Simulation summary

At the r2SCAN+rVV10 level, Lu3Pd7Au2 [P4/mmm] shows a formation energy per atom of -1.0 eV per atom.
According to HSE, Li4Ba3As4 [Immm] has a computed Eg of 0.5 eV.
At the HSEsol level, RhSiTe [#14] shows a mean atomic volume of 18 Å³/atom.
According to r²SCAN, NdCoC2 [Cc] has a mean atomic volume of 13 Å³/atom.
At the HSE06+D3 level, ZnH2 [#64] (remark: relaxed again to an a axis 28% shorter than its try's, with a line 98% as strong at 473 cm⁻¹) shows a position of the strongest IR peak (HSE06) of 454 1/cm.
At the Boltzmann equation in r2SCAN+rVV10 level, cubic GaSb shows a coherence fraction κC/(κP + κC) at 300 K from r2SCAN BTE calculations of 0.00 %, a max/min LTC anisotropy at 300 K (DFT-r2SCAN + BTE) of 1.00, a worst-direction phonon thermal conductivity kph at 300 K (Boltzmann transport, r2SCAN) of 37.93 W m⁻¹ K⁻¹, an average frequency-normalised phonon linewidth at 300 K (Boltzmann transport, r2SCAN) of 0.50 % and a direction-averaged lattice thermal conductivity κL at 300 K from dispersion-corrected r2SCAN of 37.93 W m⁻¹ K⁻¹. In the lab, it shows a thermal conductivity of 32 W/(m K).
At the Boltzmann equation in PET-MAD, on a structure that the potential relaxed and DFT didn't level, GeSiO4 [I-4] (temperature: 300) shows a mean lattice thermal conductivity κL at 300 K (BTE, machine learning potential) of 14.04 W m⁻¹ K⁻¹, a phonon thermal conductivity in the direction of highest conductivity at 300 K from Boltzmann transport calculations with an ML potential of 15.64 W m⁻¹ K⁻¹, a LTC in the most thermally resistive direction at 300 K from the phonon Boltzmann equation with MLIP force constants of 10.84 W m⁻¹ K⁻¹, a lattice thermal conductivity anisotropy ratio κ_max/κ_min at 300 K (BTE, machine-learned potential) of 1.44, a MLIP-BTE average κ_lat at 300 K with no isotope scattering of 14.19 W m⁻¹ K⁻¹ and an average fractional linewidth Γ/ω at T = 300 K from the phonon BTE with an ML potential of 1.70 %.
At the r2SCAN+rVV10 level, Ra7BaPt2Te2 [#156] shows a D_calc of 6.31 g/cm^3, an energy of cohesion of 3.53 eV per atom and a Fermi-level density of states of 0.48 per eV per atom.
At the r²SCAN level, Y2O(TeO3)2 [#138] shows a pressure coefficient of the mean refractive index of 4.94 10⁻³ per GPa, a largest stress-optical coefficient of 4.67 per TPa, a maximum acousto-optical figure of merit n⁶p²/(ρv³) for longitudinal sound waves of 2.42 10⁻¹⁵ s³/kg and a largest Brillouin scattering figure of merit n⁷p²/ρv of 139.7 10⁻⁹ m² s/kg.
At the r²SCAN level, PdZn3 [#139] shows a formation energy per atom of -0.4 eV per atom.
According to r²SCAN, a (110)-oriented surface of ScNi2B2C [#139] (spin polarization neglected) has an E_surf of 2.1 J/m2.
According to r2SCAN, for one domain at 0 K, Ti6O9(BO3)N [#174] has an abs(d33) of 0.0 pC/N.
At the r2SCAN+rVV10 level, Er15Ga2Si14 [#71] shows a plasma frequency along the direction where it is highest of 5.24 eV and a maximum-to-median ratio of the three principal plasma frequencies of 2.7.
According to r2SCAN+U, Cr2O3 [#167] (temperature: 300, grain: 20) has a Γ_4ph/Γ_total of heat-carrying phonons at 300 K (r2SCAN+U, BTE) of 1.8 % and a MFP above which phonons contribute half of κL at 300 K from the Boltzmann transport equation with r²SCAN+U of 121.1 nm.
At the r²SCAN level, a (010)-oriented surface of ZnAlNOF6 [#62] shows an E_surf of 0.5 J/m2.
At the HSE level, Cd2AsI [#122] shows a computed Eg of 1.5 eV.
According to r²SCAN, MoB2O6 [C2] (gap: HSE06, wavelength: 589, thickness: 500) has a computed Kane energy at the minimum direct band gap of 0.03 eV.
According to r2SCAN, for the best-conducting or the mean polarisation, CaMgCoH6 [#216] (remark: above a zero of ε1 at 0.37 eV that is too damped to count) has a lowest plasmon energy for the electric field along the most conductive direction or averaged over directions of 1.91 eV.
According to Ziman's formula (on r2SCAN's electron-phonon coupling, with PBEsol's spin-orbit correction), TaB [Pnma] (spin-orbit: if heavy) has a phonon-limited TCR at 300 K (r2SCAN, including any SOC correction) of 0.446 % per K.
According to r²SCAN, zinc-blende ZnSe has a mean atomic volume of 23 Å³/atom. Measurements on it find a volume of 22.76 Å³/atom (diffraction).
According to HSE, Bi8SiF6 [#89] (wavelength: 193) has a 193 nm refractive index calculated with the HSE06 hybrid functional of 0.84 and a HSE06 birefringence at 193 nm of 0.407.
At the HSE level, KMoSbO5 [#14] shows a computed Eg of 4.4 eV.
At the r²SCAN level, a (20-21)-oriented surface of Re3Ni [#194] (spin polarization neglected) shows a work function φ of 5.1 eV.
At the DD-RSH-CAM with spin-orbit coupling level, ZrSn2O6 [#65] shows a computed Eg of 4.5 eV.